{"compound": "CuV2O6", "space_group": "P-1", "system": "(110) surface, 6.4 Å film", "method": "DFT (r2SCAN)", "total magnetic moment per atom [Bohr magnetons per atom]": 0.11}
{"compound": "Mn2FePdNi2", "space_group": "P4mm", "system": "(1 1 0) slab, 7.7 Å film", "method": "BEEF-vdW", "total magnetic moment per atom [Bohr magnetons per atom]": 2.06}
{"compound": "VPtSe4", "space_group": "C2/m", "system": "atomically thin sheet, 2 layers", "method": "HSE06+D3(BJ)", "total magnetic moment per atom [Bohr magnetons per atom]": 0.17}
{"compound": "Rh5Ni4", "space_group": "I4/mmm", "system": "(0 0 1) slab, 3.6 Å film", "method": "DFT (r2SCAN)", "total magnetic moment per atom [Bohr magnetons per atom]": 1.03}
{"compound": "Co5Al", "space_group": "P-62m", "system": "(10-10) slab, 11.2 Å film", "method": "hybrid DFT (HSE06)", "remark": "doubtful: the cells may be in different spin or electronic states, so their differences needn't come from the stated change", "total magnetic moment per atom [Bohr magnetons per atom]": 1.52}
{"compound": "LaFe2Si", "space_group": "R-3m", "method": "r2SCAN+rVV10", "total magnetic moment per atom [Bohr magnetons per atom]": 0.87}
{"compound": "FeCo4Ga5", "space_group": "P4/mmm", "method": "hybrid DFT (HSE06)", "remark": "doubtful: the run may have ended in a false, metastable or unconverged electronic or spin state", "total magnetic moment per atom [Bohr magnetons per atom]": 0.14}
{"compound": "PuOBr", "space_group": "P4/nmm", "method": "DFT-PBEsol", "total magnetic moment per atom [Bohr magnetons per atom]": 1.67}
{"compound": "ScCo4Sb2", "space_group": "P4_2/mnm", "system": "(1 0 0) slab, 3.6 Å film", "method": "BEEF-vdW", "total magnetic moment per atom [Bohr magnetons per atom]": 0.96}
{"compound": "ilmenite NiTiO3", "method": "DFT (r2SCAN)", "total magnetic moment per atom [Bohr magnetons per atom]": 0.40, "experiment": "saturation moment per atom 0.446 μB (in a saturating field, 1.5 K, pulsed-field magnetisation)"}
{"compound": "CsScMnBr6", "space_group": "P312", "system": "(11-20) slab, 6.8 Å film", "method": "DFT-PBEsol", "total magnetic moment per atom [Bohr magnetons per atom]": 0.56}
{"compound": "NiCu2Al2", "system": "(0001) thin film, about 10 Å thick (on the ordered crystal's own axes), with Mn for the outermost Al", "method": "DFT (LDA)", "total magnetic moment per atom [Bohr magnetons per atom]": 1.42}